CAM-B3LYP predicts that I2O4Pb3Te (space group Amm2) has a theoretical band gap of 5.2 eV.

HSE06 predicts that cubic perovskite CaFeO3 (space group Pm-3m) (remark: without LO-TO splitting) has a maximum zone-center phonon frequency (no LO-TO splitting) of 607 cm-1.

MS-B86bl predicts that NbW3 (space group Immm) (under an applied pressure of 8 GPa) has a theoretical band gap of 0.0 eV.

HSE03 predicts that AlBiLaO6Ti (space group R3) has a theoretical band gap of 1.5 eV.

LDA gives GeNiO3 (space group R3c) (remark: not the ground state) a net magnetic moment μ of 0.4 Bohr magnetons per atom.

rMS-RPBEl gives GeO (space group P21/m) a theoretical band gap of 2.1 eV.

rSCAN gives rock salt CsF (space group Fm-3m) (+1.6% [001] uniaxial strain) a harmonic mean of the directional hole effective masses of 1.942 mₑ, an E_strained − E_unstrained of 1.804 meV atom⁻¹ and a tension-positive uniaxial stress of 0.665 GPa.

PBEsol predicts that GeSi3Sn2 (space group P3m1) has a min. optical phonon freq. at Γ (imag. as negative) of 48.73 cm-1.

vdW-DF-C09 predicts that Ga2InNSb2 (space group Cm) has a mean density of states in a window of roughly ±0.4 eV centred on E_F of 0.097 states/eV per atom.

PBEsol predicts that N4TaTiZr2 (space group Pmm2) has a Debye temperature from elastic wave velocities of 652.4 K.

PBEsol gives AgRb2Sb (space group Cmcm) (remark: doubtful) a harmonic mean of the directional hole effective masses of 2.315 mₑ.

SCAN+rVV10 gives ScPt2Zn (space group I4/mmm) (-2.25% uniaxial strain along [100]) a mean density of states in a window of roughly ±0.2 eV centred on E_F of 0.283 states/eV per atom, a Fermi velocity averaged over the Fermi surface of 8.011 10⁵ m/s, an E_strained − E_unstrained of 3.884 meV atom⁻¹ and a tension-positive uniaxial stress of -3.271 GPa.

TM gives SV (space group P-6m2) an atomic volume of 13 Å³/atom. As measured, SV (P63/mmc) has a volume of 14.21 Å³/atom (diffraction).

WC predicts that MnFeO3 (space group R3) (remark: doubtful: it includes the strain energy of another functional's geometry) has a heat of formation of -1.7 eV atom⁻¹.

r2SCAN gives Mg3N2 (space group R-3c) (under an applied pressure of 4 GPa) an atomic volume of 12 Å³/atom.

PBEsol gives Lu6TeO12 (space group R-3) (remark: without LO-TO splitting) a maximum zone-center phonon frequency (no LO-TO splitting) of 685 cm-1.